DFT results

| Crystal | Space group | Method | Bulk elastic modulus [GPa] | experimental value |
|---|---|---|---|---|
| tetragonal Ta$_3$NbW$_2$Mo$_2$ | No. 107 | GGA-PBEsol | 252 | - |
| cubic ZnNbCu$_4$ | No. 216 | GGA-PBEsol | 168 | - |
| orthorhombic TiCoIrAl | No. 47 | GGA-PBEsol | 214 | - |
| monoclinic ordered PtSi$_{1.5}$Ge$_{0.5}$ | No. 6 | GGA-PBEsol | 157 | - |
| SrCdSi | P63/mmc | HSE | 46 | - |
| LaCoGa5 | P4/mmm | r²SCAN | 85 | - |
| rhombohedral EuSnSeTe | No. 166 | PET-OMat-S (machine-learned potential) | 40 | - |
| monoclinic Zr$_3$NbPd$_4$Ga$_4$ | No. 8 | PET-OMat-S (machine-learned potential) | 133 | - |
| monoclinic ordered Mo$_{0.75}$W$_{0.25}$C | No. 8 | HSE | 207 | - |
| tetragonal NbRuCo$_2$ | No. 123 | GGA-PBEsol | 272 | - |
| cubic HfPdPb | No. 216 | GGA-PBEsol | 126 | - |
| YSc2In3TeS5 | Cm | GGA-PBEsol | 26 | - |
| zircon-type yttrium orthophosphate | - | PET-OMAD-S (machine-learned potential) | 143 | bulk modulus = 132 GPa (zircon, ultrasound) |
| orthorhombic BaYZn$_4$ | No. 71 | GGA-PBEsol | 50 | - |
| rhombohedral ordered K$_2$S$_{0.5}$Se$_{0.5}$ | No. 166 | PET-OMAD-S+D3(BJ) (machine-learned potential) | 22 | - |
| monoclinic Y$_2$Zn$_3$Al | No. 8 | GGA-PBEsol | 76 | - |